According to DFT-HSE06, Li2MnSnSe4 [I-4] (+1.5% biaxial strain in the (001) plane) has a mean atomic volume of 26.0 Å³/atom. According to DFT (LDA), hexagonal LiIO3 has a mean atomic volume of 12.1 Å³/atom. Experimentally, LiIO3 (P63) has a volume of 13.44 Å³/atom (diffraction). At the PET-MAD-S 1.6 (machine-learned potential) level, Na2AsPS4 [P1] (-1% [001] uniaxial strain) shows a mean atomic volume of 23.4 Å³/atom. At the DFT-PBEsol level, Cs3Ag3P2 [R-3m] shows a mean atomic volume of 30.2 Å³/atom. According to DFT-PBEsol, La2PdAl6 [P-3m1] has a mean atomic volume of 20.2 Å³/atom. At the DFT-PBEsol level, BaSb2O6 [P4/mmm] (under biaxial strain of +2% in the (001) plane) shows a mean atomic volume of 14.5 Å³/atom. As measured, unstrained BaSb2O6 (P-31m) has a volume of 15.59 Å³/atom (294 K, diffraction). According to DFT-PBEsol, Cu2GeSTe2 [Cm] has a mean atomic volume of 23.2 Å³/atom. According to r²SCAN+rVV10+SOC, ZrPt2Se4Te2 [P3m1] has a mean atomic volume of 24.0 Å³/atom.